Within DFT (PBEsol), Ta₃Nb₅N₈ (P6̄m2) (P6̄m2-type order, 19% pairs of dissimilar atoms) is found to have a formation energy from the elements of -1.37 eV per atom. Cd3MgSSe3 (P3m1) was studied in DFT (r2SCAN), where its Debye temperature (elastic) equals 202.9 K. Within SCAN, HfAsO₄F (C2/m) is found to have a calculated band gap of 5.26 eV. SnF₄ (tin tetrafluoride) (C2/c) was studied in G0W0+BSE, where its binding energy of the lowest zero-momentum exciton equals 1.391 eV, its first bright exciton energy E_X equals 5.423 eV and its n at 589 nm including e–h interaction equals 1.589. Mo₃Cr₂ (P4/mmm) was studied in BEEF-vdW (remark: doubtful: it includes the strain energy of another functional's geometry), where its formation energy from the elements equals 0.09 eV per atom. Within SCAN+rVV10, Mn₃Sn (P6₃/mmc) is found to have an electronic density of states near the Fermi level (within about 0.2 eV) of 0.764 states/eV per atom, a spin polarization ratio near the Fermi energy of -3.79 % and a highest spin moment of any atom of 1.907 μ_B. In experiments on it, the ordered moment is 3 μB (for Mn, by neutron diffraction). Within vdW-DF2, Ni₅Cu (P6̄m2) (biaxial ε_∥ = -1.5%, (0001) plane) is found to have a net spin moment of 0.40 μ_B/atom. CaCuFeGe2 (I-4m2) (+2.4% biaxial strain in the (001) plane, other dimensions held) was studied in MN15-L (remark: not the ground state), where its electronic density of states near the Fermi level (within about 0.2 eV) equals 0.433 states/eV per atom, its spin polarization ratio near the Fermi energy equals -32.85 % and its highest spin moment of any atom equals 3.139 μ_B. Within PBEsol+D3(BJ), C₁₀H₁₂N₂ (P2₁/c) is found to have a harmonic mean of the directional hole effective masses of 2.286 m0. Within DFT (PBEsol), HfPdCuIn (F-43m) is found to have a formation energy from the elements of -0.48 eV per atom. Within RPA@r²SCAN, Hf₂ReRh (P4/mmm) is found to have a formation energy from the elements of -0.71 eV per atom. RuCo₄Ni (P3m1) was studied in DFT-LDA, where its electronic density of states near the Fermi level (within about 0.2 eV) equals 1.087 states/eV per atom, its spin polarization ratio near the Fermi energy equals -27.33 % and its highest spin moment of any atom equals 1.580 μ_B. Within DFT (r2SCAN), Zr₃Au₂In (P4/mmm) (uniaxial strain ∥ [001]: +2%) is found to have an electronic density of states near the Fermi level (within about 0.2 eV) of 0.856 states/eV per atom and a σ_uniaxial (tensile > 0) of 1.442 GPa. Within DFT (PBEsol), Al₅GaP₅As (Pmm2) (sheared by +4.5% between the [001] and [010] axes) is found to have a calculated band gap of 1.08 eV. Within SevenNet-l3i5+D3(BJ) (machine-learned potential), Ba₄Zr₃O₁₀ (I4/mmm) is found to have a formation energy from the elements of -3.25 eV per atom. Sr₂NiPtO₆ (P3̄m1) was studied in DFT (PBEsol) (remark: without LO-TO splitting), where its highest-frequency Γ mode without LO–TO splitting equals 644 cm-1. HfMo₃N₄ (C2/m) (uniaxially strained by -3% along [001], zero transverse strain) was studied in vdW-DF-cx, where its electronic density of states near the Fermi level (within about 0.2 eV) equals 0.347 states/eV per atom. NbVSe₄ (Pm) (lattice parameters set to NbMoSe₄ values) was studied in DFT (r2SCAN), where its net spin moment equals 0.33 μ_B/atom. Lu4CuIn3 (P4/mmm) (+2.4% biaxial strain in the (001) plane) was studied in PET-MAD-S 1.6 (machine-learned potential), where its volume equals 23.5 A^3/atom. Within r²SCAN+D3(BJ), GeS₂ (germanium(IV) sulfide) (P3₁21) is found to have a length of lattice vector a of 5.807 angstrom, a cell parameter along the c axis of 6.969 angstrom, a calculated density of 3.348 g cm⁻³, an average nearest-neighbour interatomic distance of 2.225 angstrom and a shortest Ge nearest-neighbor distance of 2.225 angstrom. As measured, GeS2 (phase not stated) has a density of 3.01 g/cm³. Fe2InS2 (I4/mmm) was studied in PET-OMat-S (machine-learned potential), where its formation energy from the elements equals -0.36 eV per atom. Within PET-MAD-S 1.6 (machine-learned potential), Ge₂Te₅ (C2/m) is found to have a lowest Γ-point phonon frequency excluding acoustic modes (imaginary reported as negative) of 26.12 cm-1. SrPdNiBiSb (P4/nmm) was studied in DFT (r2SCAN), where its formation energy from the elements equals -0.62 eV per atom. Within DFT (r2SCAN), Gd3O2F4 (I4/mmm) is found to have a formation energy from the elements of -3.87 eV per atom. Within DFT (r2SCAN), Pb₃SnSeSTe₂ (Pm) (Pm-type order, 20% pairs of dissimilar atoms) is found to have a formation energy from the elements of -0.50 eV per atom. Within DFT (PBEsol), Al5As2Sb3 (R3m) is found to have a formation energy from the elements of -0.20 eV per atom. Within SevenNet-0 (machine-learned potential), VNi₇Ge₂ (I4/mmm) (pressure: 6 GPa) is found to have a volume of 12.3 A^3/atom. alpha-Zn3P2 (P42/nmc) was studied in mBJ, where its calculated lowest direct band-gap energy E_dir equals 1.342 eV. In the lab, Zn3P2 (P42/nmc) shows a band gap of 1.5 eV (tetragonal, direct). Within DFT (PBEsol), VPd3 (Fmmm) (+2% biaxial strain in the (001) plane) is found to have a volume of 14.3 A^3/atom. Measurements on unstrained VPd3 (I4/mmm) find a volume of 14.34 Å³/atom (diffraction). CrTi₂HfN₄ (R3m) (pressure: 8 GPa) was studied in MACE-MPA-0 (machine-learned potential), where its volume equals 9.6 A^3/atom. Within DFT (PBEsol), MnPtNiGa (F4̄3m) (pressure: 8 GPa) is found to have a net spin moment of 1.01 μ_B/atom. Na₂HCl (P4/mmm) was studied in hybrid DFT (HSE06), where its calculated band gap equals 4.43 eV.